Computed values

the study of a defect (r²SCAN, against HSE06's band edges) predicts that interstitial O in Al2SnO5 (Cmcm) has a ΔH_f of the defect at E_F = E_VBM + E_g/2 in its most favorable growth limit of 3.26 eV and an interstitial E_f at E_F = E_g/2 (elemental chemical potential) of 2.16 eV.
DFT-r2SCAN gives triclinic calcium titanium oxide (Ca4Ti4O11) (P1) an incompressibility of 158 GPa.
DFT-PBEsol gives orthorhombic vanadium boride (V5B6) (Cmmm) a volumetric mass density of 5.66 g/cm^3, an energy relative to competing phases of 5 meV/atom and a DOS(E_F) of 0.36 per eV per atom.
DFT-r2SCAN gives monoclinic Gd3(BO3)2F3 (C2/c) a shear modulus of 56 GPa and a Young's modulus (Y) of 149 GPa.
DFT-r2SCAN gives orthorhombic Sc3CO2 (Immm) (face: (0 1 0)) a (010) surface energy (lowest-energy termination) of 1.35 J/m^2 and an electron work function ϕ of the (010) facet in its energetically favoured termination of 1.65 eV.
DFT-r2SCAN predicts that the (10-11) surface of trigonal bismuth iron oxide (Bi2FeO6) (P321) (remark: may be polar) has a surface energy γ of 0.5 J/m^2.
DFT-r2SCAN predicts that rhombohedral intermetallic Co2Ni3 (R-3m) has a magnetic moment of 1.2 μ_B/atom.
the study of a defect (r²SCAN+rVV10, against HSE06's band edges) predicts that a H_i center in spinel MgSc2Te4 has a ΔH_f of the defect at E_F = E_VBM + E_g/2 in its most favorable growth limit of 1.72 eV.
DFT-r2SCAN gives Cu3Au-type MnPt3 a V/N of 15 Å³/atom. When it is measured, the volume is 14.83 Å³/atom (diffraction).
r²SCANh gives monoclinic magnesium zinc tin selenide (Mg3Zn12SnSe16) (Cm) (spin polarisation off) an enthalpy of formation of -0.9 eV/atom.
DFT-r2SCAN predicts that Li23CuNb8O32 (Cm) (gap: HSE06, wavelength: 589, thickness: 500) has a theoretical Kane energy at the minimum direct band gap of 0.01 eV.
DFT-r2SCAN gives the (21-30) surface of YMg2 Laves phase a surface energy γ of 1.0 J/m^2.